DFT results

Formula  Space group  Theory  Thermal expansion along c at 300 K by r2SCAN [10⁻⁶/K]  measured
ordered BeSn<sub>0.5</sub>Si<sub>0.5</sub>P<sub>2</sub>  I-4  r2SCAN, quasi-harmonic to first order  5.3  -
zinc-blende BP  -  r2SCAN, quasi-harmonic to first order  3.1  linear thermal expansion coefficient 2.94 10⁻⁶/K (300 K, handbook value)
ordered Ge<sub>0.5</sub>Si<sub>0.5</sub>O<sub>2</sub>  I-4  r2SCAN, quasi-harmonic to first order  -5.8  -
CuGeAsTe  Pca21  r2SCAN+rVV10, quasi-harmonic to first order  10.3  -
Zn2GeS4  I-42m  r2SCAN+rVV10, quasi-harmonic to first order  2.5  -
Hf<sub>3</sub>CeO<sub>8</sub>  P1  r2SCAN, quasi-harmonic to first order  8.9  -
beta-CdP<sub>2</sub>  -  r2SCAN, quasi-harmonic to first order  5.8  -
ordered Mg<sub>0.5</sub>Hg<sub>0.5</sub>SiAs<sub>2</sub>  I-4  r2SCAN, quasi-harmonic to first order  0.1  -
monoclinic Ga<sub>2</sub>O<sub>3</sub>  -  r2SCAN, quasi-harmonic to first order  5.9  linear thermal expansion coefficient 3.15 10⁻⁶/K (along c, 300 to 700 K)
ordered MgSiAs<sub>1.5</sub>P<sub>0.5</sub>  C2  r2SCAN, quasi-harmonic to first order  8.6  -
Ge<sub>3</sub>AsP<sub>2</sub>  C2/m  r2SCAN+rVV10, quasi-harmonic to first order  6.6  -
La2W3O12  C2/c  r2SCAN, quasi-harmonic to first order  6.1  -